{"formula": "beta-Si3N4", "case": "-2.4% uniaxial deformation along [0001]", "xc": "r2SCAN+rVV10", "volume [Å³ per atom]": 10.2, "expt.": "unstrained Si3N4 (P63/m): volume = 10.40 Å³/atom (295 K, diffraction)"}
{"formula": "Au3Ni5", "sg": "No. 65", "xc": "HSE06", "remark": "doubtful: the cell isn't fully relaxed", "magnetic moment [μB per atom]": 0.62}
{"formula": "ScCs2Br5", "sg": "No. 123", "case": "using the Cs2ScCl5 cell parameters", "xc": "PET-OMAD-S (machine-learned potential)", "bulk modulus [GPa]": 23}
{"formula": "ordered In0.5Al0.5Sb", "sg": "No. 160", "case": "+1% equibiaxial strain in (0001)", "xc": "PBEsol", "lowest optical phonon at the zone centre (negative if imaginary) [cm⁻¹]": 39.56}
{"formula": "BaZrNi2Sb2", "sg": "R3m", "xc": "r2SCAN", "density [g/cm³]": 6.886, "mean distance to the nearest neighbour [Å]": 2.642, "lattice constant a [Å]": 4.386, "lattice constant c [Å]": 25.59, "mean distance from the Ba site to its 10 nearest neighbours [Å]": 3.422}
{"formula": "InAgSe2", "sg": "No. 166", "case": "using the AgBiSe2 cell parameters", "xc": "PBEsol", "density of states within about 0.2 eV of the Fermi level [states/eV per atom]": 0.377, "mean Fermi velocity [10⁵ m/s]": 4.351}
{"formula": "TlInF6", "sg": "No. 148", "xc": "LDA", "shear modulus (Hill average) [GPa]": 18.61, "Young's modulus (Hill average) [GPa]": 51.13, "elastic constant C11 [GPa]": 88.54, "elastic constant C12 [GPa]": 55.14, "elastic constant C13 [GPa]": 59.08}
{"formula": "TaSi2", "sg": "No. 63", "xc": "OFR2", "density of states within about 0.2 eV of the Fermi level [states/eV per atom]": 0.391}
{"formula": "LaSeCl", "sg": "Pmmn", "case": "on the lattice of YSeCl", "xc": "LMBJ", "remark": "doubtful", "hole mass (harmonic mean over directions) [m_e]": 0.645}
{"formula": "MnCrV2", "sg": "No. 123", "xc": "HSE06", "lowest optical phonon at the zone centre (negative if imaginary) [cm⁻¹]": 215.0}
{"formula": "Mg6S5Se", "sg": "No. 21", "xc": "HSE06", "calculated band gap [eV]": 4.27}
{"formula": "ordered Hf0.5Zr0.5Ni2", "sg": "No. 216", "xc": "MN15-L", "calculated band gap [eV]": 0.00}